crystal  space group  system  method  result  observed
wolframite-type InTaO$_{4}$  -  -  DFT (r2SCAN)  calculated band gap E$_{g}$ 4.26 eV  -
K2NaWF6  Fm-3m  -  PET-OMat-S (machine-learned potential)  lowest zone-center optical phonon frequency (negative if imaginary) -79.99 cm^-1  -
rhombohedral Bi$_{2}$O$_{3}$  #167  -  DFT (r2SCAN)  cell volume per atom 16.2 Å³/atom  Bi2O3 (P-421c): volume 16.88 Å³/atom (diffraction)
trigonal InGaAlN$_{3}$  #156  ε_[0001] = +2.4%, uniaxial  DFT (PBEsol)  average transverse strain -0.547 %  -
monoclinic MgCd$_{2}$HgS$_{4}$  #8  -  DFT (PBEsol)  S-site bond length averaged over the 4 nearest neighbours 2.511 Å  -
hexagonal ScTiInC  #187  +3.6% shear deformation between [0001] and [11$\bar{2}$0]  DFT (PBE)  electronic DOS in a window of about ±0.2 eV centered on the Fermi energy 0.625 states/eV per atom; ΔE vs. the undeformed cell 3.663 meV per atom; shear stress τ 1.886 GPa  -
monoclinic InScAl$_{2}$O$_{6}$  #14  -  DFT (PBE)  calculated min. direct gap 1.938 eV  -
Na4AsBr  #139  -  SCAN  cell volume per atom 28.1 Å³/atom  -
rhombohedral ordered Sc$_{0.5}$Al$_{0.5}$N  #166  +1% (11$\bar{2}$0) biaxial strain  PET-OMat-S (machine-learned potential)  ΔE vs. the undeformed cell 2.927 meV per atom; average in-plane stress (σ$_{xx}$ + σ$_{yy}$)/2 (tensile > 0) 4.732 GPa  -
rhombohedral CuAlHfTiO$_{6}$  #146  -  PBE0  calculated min. direct gap 3.149 eV  -
monoclinic NbWS$_{4}$  #8  cell parameters taken from NbWSe$_{4}$  RPBE  electronic DOS in a window of about ±0.2 eV centered on the Fermi energy 0.410 states/eV per atom  -
tetragonal Pb$_{2}$WMoO$_{8}$  #82  -1.5% (100) biaxial strain  DFT (PBE)  c lattice constant 12.08 Å; mass per unit volume 7.382 g cm⁻³; avg. NN distance r$_{NN}$ 1.931 Å; minimum first-shell coordination distance d$_{min}$ of W 1.806 Å; longest W–X distance (X = first-shell neighbor) 1.808 Å; relative change in the (100) interplanar spacing 1.725 %  unstrained PbMo0.5W0.5O4 (alloy, tungstenian wulfenite (chillagite), I41/a): density 7.5 g/cm³ (single crystal, natural mineral, specific gravity, W:Mo about 1:1)
monoclinic ordered Zr$_{0.25}$Ti$_{0.75}$O$_{2}$  #10  -3% biaxial strain in (010), no Poisson relaxation  DFT (r2SCAN)  static dielectric constant 153.8  -
rhombohedral BaTi$_{2}$HfO$_{6}$  #155  -  AM05  net magnetization 0.16 μB/atom  -
cubic Cs$_{3}$CeBr$_{6}$  #225  pressure: 1.5 GPa  DFT (PBEsol)  maximum local spin moment 0.985 μB  -
Zr2CN  P4/mmm  +1.5% biaxial strain in the (100) plane  PET-MAD-S 1.6 (machine-learned potential)  cell volume per atom 12.9 Å³/atom  -